compound	space group	system	method	remark	result	measured
NbTaN	P31m, trigonal	O-for-N substitution (site 1 of 2), 1 in 9	PBEsol	-	density of electronic states g(E) within roughly 0.4 eV on either side of the Fermi level 0.455 states/eV per atom	-
MoNb	Cmmm, orthorhombic	(1 0 0) surface plane, 9.7 Å film	PBE	-	surface energy γ 3.1 J/m²	-
TiSSe	-	sheet	LDA	-	density of electronic states g(E) within roughly 0.4 eV on either side of the Fermi level 0.265 states/eV per atom	-
Al4WTi	Amm2, orthorhombic	-	SevenNet-l3i5 (machine-learned potential)	-	formation energy -0.3 eV/atom	-
LuYCl6	C2, monoclinic	freestanding sheet, 3 layers	vdW-DF-cx	-	CBM depth below vacuum 3.3 eV	-
NiCoSi4	Pmmn, orthorhombic	Zn-for-Co substitution, 1 in 4	PBE	doubtful: it includes the strain energy of another functional's geometry	substitutional energy 3.4 eV	-
ZrSnN2Cl2	C2/m	sheet, 2 layers	HSE06@PBE	-	computed lowest direct band-gap energy E_dir 2.816 eV	-
Cu2O (red copper oxide)	Pn-3m, cubic	(1 1 1) surface plane, 9.8 Å film	PBEsol	-	ionization potential (IP) 4.8 eV	ionisation energy = 5.78 eV ((111) face, 90 K, 6 eV laser photoemission)
Ag2GaAlO4	P-3m1	-	HSEsol	-	computed maximum gap around the Fermi energy 2.293 eV; computed HOMO-LUMO gap 2.293 eV	-
C (carbon)	-	N on a lattice site in a sheet, 1 in 32	PBE+D3(BJ)	doubtful	vacuum work function 3.6 eV	-
GaAlCu2O4	P-3m1, trigonal	neutral antisite Ga on the Cu sublattice, 32-atom cell	PBEsol	-	computed maximum gap around the Fermi energy 0.688 eV; computed HOMO-LUMO gap 0.688 eV	undoped CuAl0.5Ga0.5O2 (alloy, R-3m): band gap = 2.84 eV (optical absorption)
GaAl3O6	R3	neutral Ga vacancy, 40-atom cell, from the pure elements	SevenNet-l3i5 (machine-learned potential)	-	energy of formation 8.3 eV	-